Simulation summary

Q: What does r2SCAN meta-GGA give for trilead tetraoxide in Pbam?
A: The ΔH_f is -1.13 eV atom⁻¹.
In experiments on Pb3O4 (P42/mbc), the formation enthalpy is -1.064 eV/atom (298 K, Kubaschewski thermochemical tables).

Task: estimate the r²SCAN+rVV10 result for Th3CaN4 in Cmmm.
Answer: ΔH_f -1.72 eV atom⁻¹

Task: estimate the r²SCAN+U result for Fe2P3O10 in P2_1/m.
Answer: ΔH_f -2.25 eV atom⁻¹

Task: estimate the r²SCANh result for InScS3 in Cmc2_1.
Answer: ΔH_f -1.48 eV atom⁻¹

Task: estimate the HSE06 hybrid DFT result for SrEr2S4 in Pnma.
Answer: ΔH_f -2.37 eV atom⁻¹

Q: What does r2SCAN meta-GGA give for ZrGe2O6 in P4_2/mnm?
A: The ΔH_f is -2.35 eV atom⁻¹.

Task: estimate the r2SCAN meta-GGA result for Pt8In in I4/mmm.
Answer: ΔH_f -0.19 eV atom⁻¹

Task: estimate the r2SCAN meta-GGA result for NiRhAl2 in Fm-3m.
Answer: ΔH_f -0.86 eV atom⁻¹

Q: What does r2SCAN meta-GGA give for Mn6C in Cmcm?
A: The ΔH_f is 0.02 eV atom⁻¹.

Task: estimate the r2SCAN meta-GGA result for OsYSr2O6 in P4/mnc.
Answer: ΔH_f -2.74 eV atom⁻¹

Q: What does r2SCAN meta-GGA give for W3TiN4 in Pm-3m?
A: The ΔH_f is -0.31 eV atom⁻¹.

Task: estimate the r2SCAN meta-GGA result for lithium scandium oxide in I4_1/amd.
Answer: ΔH_f -3.26 eV atom⁻¹

Q: What does HSE06 hybrid DFT give for Sn3MnCs2O8 in R3m?
A: The ΔH_f is -1.69 eV atom⁻¹.

Q: What does r2SCAN meta-GGA give for SnIrY in Pnma?
A: The ΔH_f is -0.91 eV atom⁻¹.

Task: estimate the r²SCAN+rVV10 result for Ge3Se2S in C2/m.
Answer: ΔH_f -0.16 eV atom⁻¹

Task: estimate the r2SCAN meta-GGA result for strontium magnesium tetrafluoride in C2/c.
Answer: ΔH_f -3.99 eV atom⁻¹

Q: What does r²SCAN+rVV10 give for GaAuSe2 in I-42d?
A: The ΔH_f is -0.35 eV atom⁻¹.

Task: estimate the r2SCAN meta-GGA result for InV2O6 in C2/m.
Answer: ΔH_f -2.36 eV atom⁻¹

Task: estimate the r²SCAN+rVV10 result for Sb in I-43m.
Answer: ΔH_f 0.29 eV atom⁻¹
As measured, Sb (amorphous, IV, explosive) has a formation enthalpy of 2.54 kcal/mol, or 0.11 eV/atom (298 K, relative to crystalline Sb III).

Q: What does r2SCAN meta-GGA give for ordered In0.5Al0.5O in R-3m?
A: The ΔH_f is -2.39 eV atom⁻¹.

Q: What does r2SCAN meta-GGA give for CsCl-type RhY?
A: The ΔH_f is -0.88 eV atom⁻¹.
Experiment gives it a formation enthalpy of -152 kJ/mol (298 K, high temperature calorimetry).

Q: What does r2SCAN meta-GGA give for CdAgNaSe2 in P2/m?
A: The ΔH_f is -0.75 eV atom⁻¹.

Q: What does r²SCAN+rVV10 give for InZn2LiSe4 in I-42m?
A: The ΔH_f is -0.92 eV atom⁻¹.

Q: What does r2SCAN meta-GGA give for MoPt2-type VPt2 in Immm?
A: The ΔH_f is -0.61 eV atom⁻¹.
When it is measured, the formation enthalpy is -111.6 kJ/mol, or -0.3856 eV/atom (direct synthesis calorimetry at 1473 K).

Task: estimate the r2SCAN meta-GGA result for In8Na in I4/mmm.
Answer: ΔH_f -0.07 eV atom⁻¹

Q: What does r²SCAN+rVV10 give for ordered CdSe0.75S0.25 in Pmn2_1?
A: The ΔH_f is -0.74 eV atom⁻¹.

Q: What does r2SCAN meta-GGA give for TiK2S3 in C2/c?
A: The ΔH_f is -1.60 eV atom⁻¹.

Q: What does r2SCAN meta-GGA give for GaMnB in Cmmm?
A: The ΔH_f is -0.23 eV atom⁻¹.

Q: What does HSE06+D3 give for ilmenite-type SnTiO3 in R-3?
A: The ΔH_f is -2.41 eV atom⁻¹.

Q: What does r2SCAN meta-GGA give for TiAlN2 in R-3m?
A: The ΔH_f is -1.57 eV atom⁻¹.

Q: What does r2SCAN meta-GGA give for PdMg2La in Cmcm?
A: The ΔH_f is -0.54 eV atom⁻¹.

Task: estimate the r2SCAN meta-GGA result for TlZr3C2 in P6_3/mmc.
Answer: ΔH_f -0.86 eV atom⁻¹